First-principles data

crystal  symmetry  theory  result  observed
Cu2O  Pn-3m  r2SCAN  r2SCAN high-frequency relative permittivity 8.23  electronic permittivity = 6.46
Al4O12Si3  I-42d, no. 122  HSE06  computed lowest direct bandgap 7.71 eV; density ρ 3.60 g/cm³; signed distance to the hull of all other phases (positive above) 36 meV atom⁻¹  -
Ba3Bi5Mg6Sb  P-3m1, no. 164  r2SCAN  ΔEf -0.83 eV per atom  -
Al2O5Si  Cmc2_1, no. 36  HSE06  computed band-gap energy 5.87 eV  Al2O5Si (Pnma): band gap = 9.1 eV (single crystal, XPS valence edge plus core-level electron energy loss onset)